{"compound": "TaNbN2", "space_group": "P-6m2", "system": "P-6m2 order with 25% unlike pairs", "method": "SevenNet-l3i5 (machine-learned potential)", "volume [Å³ per atom]": 11.0}
{"compound": "portlandite CaH₂O₂", "method": "CHGNet 0.3.0+D3(BJ) (machine-learned potential)", "volume [Å³ per atom]": 10.6, "observed": "volume = 10.96 Å³/atom (diffraction)"}
{"compound": "Ga5BN4P2", "space_group": "P3m1", "method": "r2SCAN meta-GGA", "volume [Å³ per atom]": 12.8}
{"compound": "fluorite-type Al₂Cu", "method": "MS2", "volume [Å³ per atom]": 15.7, "observed": "Al2Cu (I4/mcm): volume = 14.96 Å³/atom (diffraction)"}
{"compound": "In₂Ga₂SSe₃", "space_group": "P3m1, trigonal", "method": "PBE+D3(BJ)", "volume [Å³ per atom]": 26.1}
{"compound": "rock-salt YAs", "space_group": "Fm3̄m, cubic", "system": "at 4.5 GPa", "method": "PET-OMAD-S (machine-learned potential)", "volume [Å³ per atom]": 22.5, "observed": "YAs (Fm-3m) at ambient pressure: volume = 24.21 Å³/atom (diffraction)"}
{"compound": "ilmenite-type MgGeO₃", "space_group": "R3̄, rhombohedral", "system": "at 2.5 GPa", "method": "PET-MAD-S 1.6 (machine-learned potential)", "volume [Å³ per atom]": 9.6, "observed": "MgGeO3 (R-3) at ambient pressure: volume = 9.67 Å³/atom (diffraction)"}
{"compound": "TiNbN₂", "space_group": "C2/m, monoclinic", "method": "MACE-MPA-0 (machine-learned potential)", "volume [Å³ per atom]": 10.2}
{"compound": "ZrTe₂", "space_group": "P3̄m1, trigonal", "method": "DFT-LDA", "volume [Å³ per atom]": 28.5}
{"compound": "MoNbN2", "space_group": "P-6m2", "method": "GGA-PBE", "volume [Å³ per atom]": 10.5}
{"compound": "NbZrSi2O8", "space_group": "I-4m2", "system": "+3% biaxial strain in the (110) plane", "method": "PET-OMAD-S (machine-learned potential)", "volume [Å³ per atom]": 10.9}
{"compound": "CSi₉", "space_group": "Cm, monoclinic", "system": "-2.4% uniaxial strain along [001]", "method": "GFN1-xTB (tight binding)", "volume [Å³ per atom]": 19.1}
{"compound": "FeIr₃PtNi₃", "space_group": "P4̄m2, tetragonal", "method": "PET-OMat-S (machine-learned potential)", "volume [Å³ per atom]": 13.0}
{"compound": "ZnMgFeH₆", "space_group": "F4̄3m, cubic", "method": "MACE-MPA-0+D3(BJ) (machine-learned potential)", "volume [Å³ per atom]": 6.7}
{"compound": "TiVCo₂Si₂", "space_group": "P2₁/m, monoclinic", "system": "+1% biaxial strain in the (001) plane", "method": "MACE-MPA-0 (machine-learned potential)", "volume [Å³ per atom]": 12.8}
{"compound": "rock-salt CrN", "space_group": "Fm3̄m, cubic", "method": "GGA-PBE", "remark": "not the ground state; doubtful", "volume [Å³ per atom]": 8.9, "observed": "volume = 8.92 Å³/atom (diffraction)"}
{"compound": "YTaO4", "space_group": "P-4m2", "system": "at 9 GPa", "method": "MACE-MPA-0 (machine-learned potential)", "volume [Å³ per atom]": 11.1, "observed": "YTaO4 (P2/c) at ambient pressure: volume = 12.21 Å³/atom (diffraction)"}
{"compound": "WMoS₄", "space_group": "Pm, monoclinic", "system": "+1% biaxial strain in the (001) plane", "method": "PET-OMAD-S+D3(BJ) (machine-learned potential)", "volume [Å³ per atom]": 16.6}
{"compound": "Hf₃Mo₃CN₅", "space_group": "P3m1, trigonal", "method": "MACE-MPA-0 (machine-learned potential)", "volume [Å³ per atom]": 11.1}
{"compound": "WReTe4", "space_group": "P-6m2", "method": "rev-vdW-DF2", "volume [Å³ per atom]": 25.6}
{"compound": "TiSiO4", "space_group": "C2", "method": "MACE-MPA-0+D3(BJ) (machine-learned potential)", "volume [Å³ per atom]": 18.4}
{"compound": "LuGaO₃", "space_group": "P6₃/mmc, hexagonal", "method": "GGA-PBE", "volume [Å³ per atom]": 12.5}
{"compound": "Ge4S2SeTe", "space_group": "Pmm2", "method": "rev-vdW-DF2", "volume [Å³ per atom]": 23.0}
{"compound": "TiIr₂NbO₈", "space_group": "Cmmm, orthorhombic", "method": "r2SCAN meta-GGA", "volume [Å³ per atom]": 11.0}
{"compound": "Ga₃NAs₂", "space_group": "Imm2, orthorhombic", "method": "SevenNet-0 (machine-learned potential)", "volume [Å³ per atom]": 19.4}
{"compound": "SrCaTa₂O₆", "space_group": "I4̄2m, tetragonal", "system": "+3% biaxial strain in the (110) plane", "method": "r2SCAN meta-GGA", "volume [Å³ per atom]": 13.3}
{"compound": "Sr₂HfTiO₆", "space_group": "Amm2, orthorhombic", "system": "-1% uniaxial strain along [010]", "method": "GGA-PBE", "volume [Å³ per atom]": 13.4}
{"compound": "Mg₂CrB₆", "space_group": "P6/mmm, hexagonal", "method": "GGA-PBEsol", "volume [Å³ per atom]": 8.8}
{"compound": "ZrW2", "space_group": "Fd-3m", "system": "-3.6% biaxial strain in the (001) plane", "method": "r2SCAN meta-GGA", "volume [Å³ per atom]": 17.9, "observed": "unstrained ZrW2 (Fd-3m): volume = 18.40 Å³/atom (diffraction)"}
{"compound": "Ti₆AlSiC₄", "space_group": "P6̄m2, hexagonal", "method": "GGA-PBEsol", "volume [Å³ per atom]": 12.1}
{"compound": "BaFe₂SnO₆", "space_group": "R3, rhombohedral", "method": "MACE-MPA-0 (machine-learned potential)", "volume [Å³ per atom]": 13.0}
{"compound": "Ag₂AlBZrO₆", "space_group": "R3m, rhombohedral", "method": "MACE-MPA-0 (machine-learned potential)", "volume [Å³ per atom]": 13.2}